Computed values

With PBEsol+DMFT, we obtain for cubic AlCoMnTa (F-43m, cubic) a largest long-lived d-shell local moment in the paramagnetic state of 0.109 μB and a highest instantaneous on-site magnetic moment of the d electrons of 1.720 μB.
With OFR2, we obtain for cubic CuTi3 (Pm-3n, cubic) a N(E) within ~0.2 eV of E_F of 1.190 states/eV per atom.
Calculations on monoclinic Cl2Cs2F2KRb (P2/m, monoclinic) with PET-MAD-S 1.6+D3(BJ) (machine-learned potential) yield a formation enthalpy of -2.51 eV atom⁻¹.
With r²SCAN, we obtain for trigonal Ag3AuSn2 (P-3m1, trigonal) a N(E) within ~0.2 eV of E_F of 0.319 states/eV per atom, an unscreened plasma energy averaged over polarisation directions of 7.044 eV, a ħω_p,ab of 6.856 eV, a free-carrier plasma energy in the c direction of 7.406 eV, a direction-averaged resistivity scaling figure of merit (ρ_0λ) of 11.06 10⁻¹⁶ Ω m² and an ab-plane ρ × λ of 11.44 10⁻¹⁶ Ω m².
Calculations on tetragonal Ag2NiY3 (P4/mmm, tetragonal) with r²SCAN yield a volume of 22.2 Å^3/atom.
Calculations on Al3PAs2 (P3m1) with PET-OMat-S+D3(BJ) (machine-learned potential) yield a G_H of 41.19 GPa, a Young's modulus (Voigt–Reuss–Hill average) of 105.0 GPa, an elastic tensor component C11 of 140.6 GPa, an elastic tensor component C12 of 50.79 GPa, an elastic tensor component C13 of 40.99 GPa and an elastic tensor component C33 of 152.0 GPa.
With r2SCAN+rVV10, we obtain for CaFe2O4-type strontium indate (+1.2% uniaxial deformation along [001]) a volume of 13.2 Å^3/atom. Experiment gives unstrained SrIn2O4 (Pnma) a volume of 13.10 Å³/atom (diffraction).
With evGW@r2SCAN, we obtain for orthorhombic AlAs3Ga3Sb (Amm2, orthorhombic) a computed VBM–CBM gap of 0.86 eV.